PBEsol predicts that PbRhF6 in R-3 (cell parameters taken from SnRhF6) has a density of states within about 0.2 eV of the Fermi energy of 0.811 states/eV per atom, a spin polarization ratio near the Fermi energy of -76.23 % and a largest on-site spin moment of 0.606 Bohr magnetons.
LDA predicts that AuCuFe2O4 in P-6m2 (-1.2% biaxial strain in the (0001) plane) has a density of states within about 0.2 eV of the Fermi energy of 1.148 states/eV per atom, a spin polarization ratio near the Fermi energy of -13.12 % and a largest on-site spin moment of 2.783 Bohr magnetons.
PBEsol predicts that LiZrPd2 in P63/mmc has a density of states within about 0.2 eV of the Fermi energy of 0.497 states/eV per atom, a Hill shear modulus of 44.48 GPa, a Hill-averaged Young's modulus of 119.2 GPa, an elastic constant C11 of 168.5 GPa, an elastic constant C12 of 92.43 GPa and an elastic constant C13 of 92.87 GPa.
PBEsol predicts that Nb2VCr2N5 in R3m (remark: doubtful: the average over energy may be far from the value at the Fermi level itself, and can even change the other way) has a density of states within about 0.2 eV of the Fermi energy of 0.498 states/eV per atom.
mBEEF gives Fe4Co3 in I4/mmm a density of states within about 0.2 eV of the Fermi energy of 0.481 states/eV per atom, a spin polarization ratio near the Fermi energy of -44.83 % and a largest on-site spin moment of 2.927 Bohr magnetons.
r2SCAN gives ZrPo in P63/mmc a density of states within about 0.2 eV of the Fermi energy of 0.339 states/eV per atom.
r2SCAN gives VCu7 in Fm-3m a density of states within about 0.2 eV of the Fermi energy of 0.435 states/eV per atom, a spin polarization ratio near the Fermi energy of -2.93 % and a largest on-site spin moment of 2.289 Bohr magnetons.
LDA (VWN) gives V2Re2Mo3 in C2/m a density of states within about 0.2 eV of the Fermi energy of 0.653 states/eV per atom.
HSE06 gives TiNb2Mo in Immm a density of states within about 0.2 eV of the Fermi energy of 0.872 states/eV per atom and a mean magnitude of the group velocity on the Fermi surface of 4.871 10⁵ m/s.
r2SCAN predicts that V5CuOs4 in P4/mmm has a density of states within about 0.2 eV of the Fermi energy of 1.205 states/eV per atom, a Hill shear modulus of 104.3 GPa, a Hill-averaged Young's modulus of 278.0 GPa, an elastic constant C11 of 397.8 GPa, an elastic constant C12 of 219.2 GPa and an elastic constant C13 of 237.4 GPa.
PBEsol gives Pb2CrWO6 in Fm-3m (-0.8% uniaxial strain along [110]) a density of states within about 0.2 eV of the Fermi energy of 0.199 states/eV per atom, a spin polarization ratio near the Fermi energy of -93.56 %, a largest on-site spin moment of 2.296 Bohr magnetons, an E(ε) − E(0) of 0.475 meV per atom and a uniaxial stress σ (positive in tension) of -1.459 GPa.
HSE12s predicts that AgZn5 in P4/mmm has a density of states within about 0.2 eV of the Fermi energy of 0.233 states/eV per atom and a ΔE relative to P-62m of 47.70 meV per atom.
MGGAC gives Y2WMoGe2C in Cm (-1.5% [001] uniaxial strain) (remark: doubtful: the average over energy may be far from the value at the Fermi level itself, and can even change the other way) a density of states within about 0.2 eV of the Fermi energy of 0.258 states/eV per atom.
r2SCAN gives Cu3NiAl6 in Amm2 a density of states within about 0.2 eV of the Fermi energy of 0.353 states/eV per atom.
r2SCAN predicts that Ta2Se3 in P21/m has a density of states within about 0.2 eV of the Fermi energy of 0.401 states/eV per atom.
SCAN gives PtSi4 in Ccce a density of states within about 0.2 eV of the Fermi energy of 0.086 states/eV per atom.
OFR2 gives CaCuO2 in P21/m (P = 6 GPa) a density of states within about 0.2 eV of the Fermi energy of 0.237 states/eV per atom.
rev-vdW-DF2 gives Sn2SSe3 in P3m1 (on the lattice of W2SSe3) a density of states within about 0.2 eV of the Fermi energy of 0.555 states/eV per atom.
vdW-DF3-opt1 gives Ba2TaO4 in I4/mmm (+1.6% uniaxial strain along [001]) a density of states within about 0.2 eV of the Fermi energy of 0.311 states/eV per atom.
vdW-DF-C09 predicts that Sn2PtTe6 in P-3m1 has a density of states within about 0.2 eV of the Fermi energy of 0.525 states/eV per atom.
r2SCAN predicts that Ni3P2 in P-4m2 has a density of states within about 0.2 eV of the Fermi energy of 0.712 states/eV per atom.
LDA predicts that W2HfS5Te in P3m1 has a density of states within about 0.2 eV of the Fermi energy of 0.174 states/eV per atom.
LDA predicts that nickel (biaxially strained by +0.5% in the (110) plane) has a density of states within about 0.2 eV of the Fermi energy of 1.663 states/eV per atom, a mean magnitude of the group velocity on the Fermi surface of 2.853 10⁵ m/s, a spin polarization ratio near the Fermi energy of -78.63 %, a largest on-site spin moment of 0.601 Bohr magnetons, a magnetocrystalline anisotropy energy E_MCA (positive favors an easy axis) of 0.009 meV per atom and a Ku of 0.143 MJ/m³. As measured, unstrained Ni (Fm-3m) has an ordered moment of 0.62 μB (for Ni, neutron scattering). As measured, unstrained Ni (fcc, Fm-3m) has a magnetic anisotropy constant of -0.005 MJ/m³ (298 K).
r2SCAN gives AlFe2Si in Fm-3m a density of states within about 0.2 eV of the Fermi energy of 0.796 states/eV per atom and a mean magnitude of the group velocity on the Fermi surface of 3.287 10⁵ m/s.